DFT results

titanium tantalum niobium nitride (TiTa2Nb2N5) [I4/mmm], neutral N-site vacancy (VN) (next to 1 Nb, 4 Ta and 1 Ti), 50-atom cell, from the pure elements by DFT (r2SCAN) (remark: doubtful: it includes the strain energy of another functional's geometry) => formation energy 0.61 eV
intermetallic MgAl [R-3m], (11-20)-oriented surface, 9.2 Å film by EAM (force field) => surface energy 0.70 J/m2
Sc4AlN5 [I4/mmm], (110) surface, 4.4 Å film by DFT (r2SCAN) => calculated smallest direct gap 1.173 eV
lithium fluoride, (001)-oriented surface, 10.0 Å film by HSE06@PBE => electron affinity 0.71 eV; vs measured: LiF (Fm-3m): electron affinity = 1 eV (nanostructure, 15 nm nanocrystalline film on Si(001), not epitaxial, (e)
magnesium zinc oxide (MgZn2O3) [Ama2] by DFT (r2SCAN) => calculated band gap 1.88 eV; vs measured: MgZn2O3 (alloy, P63mc): band gap = 3.99 eV (film, optical transmission)
GeSi2N4 [Imma], C-for-N substitution (CN) (next to 1 Ge and 3 Si), 1 in 16 by DFT (r2SCAN) => substitution energy 3.88 eV
TiCo2Al [P4/mmm], (110) surface, 8.3 Å film by DFT-PBEsol => mean distance to the nearest neighbour 2.423 Å, distance between the film's outermost nuclei 6.408 Å, shortest distance between two atoms 2.345 Å
ordered GaSe0.75S0.25 [Cm] by MACE-MPA-0+D3(BJ) (machine-learned potential) => volume 23.9 Å³/atom